LiCuPtO2 in Cmcm by r²SCAN => ΔE_f -1.0 eV atom⁻¹
LuIrGe in Pnma, #62 by r²SCAN => ΔE_f -1.0 eV atom⁻¹
BaS2O7 in C2, #5 by r²SCAN (remark: without LO-TO splitting) => highest phonon wavenumber at q = 0 (without LO–TO splitting) 1309 cm⁻¹
Zn3S4 in C2/c by r²SCAN => ΔE_f -0.7 eV atom⁻¹
LuHg3 in Cmcm, #63 by linear response in PBEsol => electron-phonon interaction constant λ 0.53
CsPd2As2 in C2/m, #12 by r²SCAN => r2SCAN resistivity of a square wire of width 8 nm at 300 K 37.7 μΩ·cm
Nb6AlTe in F4_132, #210 by r²SCAN => volume 18 Å³ per atom
CaAu in Pm-3m, #221, wavelength: 633, thickness: 10 by GGA-PBEsol => b* -9, CIELAB chroma C*_ab 9, solar-weighted absorptance of a planar surface 32 %, visible light transmittance of a film 10 nm thick 46 %, width of the photon-energy interval showing hyperbolic behaviour 0.00 eV, polarization-dependent reflectance difference (633 nm) 0 points
Li2ZnGa in R-3m by r²SCAN+rVV10 => calculated VBM–CBM gap 0.0 eV
EuOsB4 in Cmmm, #65 by r²SCAN => volume 10 Å³ per atom
chalcopyrite CuAlSe2 by r²SCAN => ΔE_f -0.8 eV atom⁻¹
Tl2SBr6 in Fm-3m by G0W0 from r²SCAN (with r²SCAN's spin-orbit coupling added) => calculated smallest direct gap from G0W0 with spin-orbit coupling 2.47 eV, calculated difference between the direct and fundamental band gaps (G0W0+SOC) 0.20 eV
MgCl2 in R-3m by GGA-PBE => volume 26 Å³ per atom [measured: MgCl2 (P-3m1): volume = 22.68 Å³/atom (diffraction)]
Li2Hg2Al in R-3m, #166 by r²SCAN => net magnetic moment μ 0.0 μB per atom
ZnSb2 in P4_32_12, #96 by r²SCAN with spin-orbit coupling => valence-band-edge spin splitting calculated with r²SCAN 15 meV, Rashba spin-orbit coupling strength at the top of the valence band in r2SCAN 0.58 eV Å, r²SCAN VB-edge uniaxial spin fraction 94 %, overall proportion of VBM spin polarization along one axis from r2SCAN 93 %, CBM spin splitting (r2SCAN) 75 meV
LuHf2Nb3In2 in P4/mmm, #123 by r²SCAN+rVV10 => calculated VBM–CBM gap 0.0 eV